Simulation summary

According to GGA-PBEsol, CdCr2C [R3m] has an aggregate compressional wave velocity VP of 6.255 km/s, a vt (polycrystal) of 3.639 km/s and a Debye temperature ΘD from the average sound velocity of 525.6 K.
According to r²SCAN+SOC, Ru6MoCr [P-6m2] (ε_[11-20] = +1%, uniaxial) has a DOS within ~0.2 eV of EF of 1.051 states/eV per atom.
At the r2SCAN meta-GGA level, BaSiP2O8 [C2/m] ((001) plane strained biaxially by -0.8%) shows a CBM effective mass of 0.54 mₑ.
According to r2SCAN meta-GGA, ordered Y2Te0.75Se0.25 [Amm2] has a DOS within ~0.4 eV of EF of 0.741 states/eV per atom, a Hill-averaged shear modulus GH of 34.36 GPa, a Young's modulus (Voigt–Reuss–Hill average) of 87.30 GPa, a VRH Poisson's ratio of 0.270, an aggregate compressional wave velocity VP of 4.241 km/s and a vt (polycrystal) of 2.379 km/s.
According to GGA-PBEsol, V3Se4 [P-1] (ε_[001] = +0.75%, uniaxial) has a d_max from V to its first coordination shell of 2.803 Å and an average Poisson strain of -0.185 %.
At the HSE06 hybrid DFT level, Al6CuRu2 [C2/m] (C2/m configuration) (remark: doubtful: it includes the strain energy of another functional's geometry) shows a ΔE vs. Immm order of 0.913 meV/atom.
According to PET-OMat-S (machine-learned potential), Pd3Fe7 [C2/m] has a lowest q = 0 optical phonon frequency ν_opt (minus sign if imaginary) of 56.65 cm⁻¹.
At the MACE-MPA-0 (machine-learned potential) level, BiInO2 [C2/c] shows a lowest q = 0 optical phonon frequency ν_opt (minus sign if imaginary) of -35.04 cm⁻¹.
According to GGA-PBEsol, BiMn2Na3O6 [C2] has a V/N of 12.2 Å^3/atom.
Experimentally, CaO (Fm-3m) has a band gap of 7.0 eV. At the r²SCAN+rVV10 level, CaO shows a calculated energy gap of 4.15 eV.
According to r2SCAN meta-GGA, NiSeO4 [Cmcm] (remark: not the ground state) has a net spin moment of 0.33 Bohr magnetons per atom.
At the r²SCAN+rVV10 level, Ni4ZrHf2Ge2Si2 [Immm] shows a V/N of 14.2 Å^3/atom.
At the DFT-LDA level, LiRhNiGa [F-43m] (remark: without LO-TO splitting) shows a highest Γ-point phonon frequency of 474 cm⁻¹.
According to r2SCAN meta-GGA, InPSTe2 [Imm2] (remark: doubtful) has a DOS within ~0.2 eV of EF of 0.377 states/eV per atom.
According to optPBE-vdW, BaFeSeO6 [C2] (spins parallel) has a net spin moment of 0.22 Bohr magnetons per atom.
Measurements on BaGe2 (orthorhombic, Pnma) find a band gap of 1.0 eV. At the HSEsol level, ThSi2-type BaGe2 shows a calculated energy gap of 0.00 eV.